Sn3TaSSe7 (P3m1, #156), biaxial ε_∥ = +0.5%, (0001) plane / HSE06+D3(BJ) / atomic volume 23.3 Å^3/atom
PbGeAs2O8 (C2/m), on the lattice of BaGeAs2O8 / r²SCAN / calculated E_g (direct) 3.722 eV
Rh6FeTa (P4/mmm, #123) / r²SCAN / net magnetic moment μ 0.49 μ_B/atom
GeZrO3 (R3m) / r²SCAN / K_0 118 GPa
Hf2ZrSiS8 (P-42m) / HSE06 / mass density 5.293 g/cm3 / avg. NN distance r_NN 2.373 Å / lattice parameter a 6.111 Å / unit cell dimension c 6.155 Å / mean distance between the S site and its first-shell neighbors 2.433 Å
CdBe4S5 (P3m1, #156) / HSE06 / calculated E_g (direct) 2.120 eV / hole effective mass (harmonic mean over directions) 0.721 m₀
InHf8 (I4/mmm, #139) / MACE-MPA-0 (machine-learned potential) / E_f -0.04 eV atom⁻¹
C14H20CuF12N2O2 (P2/c), at 1.5 GPa / SevenNet-0+D3(BJ) (machine-learned potential) / atomic volume 8.6 Å^3/atom; vs measured: C14H20CuF12N2O2 (P2/c) at ambient pressure: volume 10.31 Å³/atom (295 K, diffraction)
AuIn2 (Fm-3m), -1.5% uniaxial strain along [111] / r²SCAN / atomic volume 23.6 Å^3/atom; vs measured: unstrained AuIn2 (Fm-3m): volume 22.91 Å³/atom (diffraction)
MgCd2HgS4 (I-42m) / r²SCAN / optical absorption threshold at 10 per micron 2.982 eV / optical reflectivity at a wavelength of 589 nm 19.86 % / n(589 nm) 2.581 / extinction coefficient k at 589 nm 0.241 / n(193 nm) 2.419 / extinction coefficient k at 193 nm 1.382
Ir3Cr (P63/mmc, #194), +2.25% uniaxial deformation along [0001] / r²SCAN (remark: doubtful) / M_orb for the most magnetic atomic species 0.072 μ_B / strain energy per atom 11.09 meV atom⁻¹ / uniaxial tensile stress (negative in compression) 11.03 GPa
In2Se3S2 (Cm, #8) / PET-OMAD-S (machine-learned potential) / Hill shear modulus 20.66 GPa / Young's modulus E in the Hill approximation 48.90 GPa / Poisson's ratio (Voigt–Reuss–Hill average) 0.183 / polycrystalline longitudinal sound velocity 3.261 km s⁻¹ / transverse wave speed c_T in a polycrystalline solid 2.031 km s⁻¹ / elastic Debye temperature θ_D 227.5 K